DFT results

crystal  space group  system  theory  calculated E_g^dir [eV]  experimental value
rhombohedral AgBiPCl  #160  -  HSE06@PBE  1.952  -
MgZn2O3  P3m1  (11-20) surface, 4.9 Å film  HSEsol  3.493  MgZn2O3 (alloy, P63mc): band gap = 3.99 eV (film, optical transmission)
trigonal HfSn3Se8  #164  -  r2SCAN+rVV10  0.436  -
hexagonal ZrSiC2  #186  (10-10)-oriented surface, t_film = 8.5 Å  HSE06@PBE  1.165  -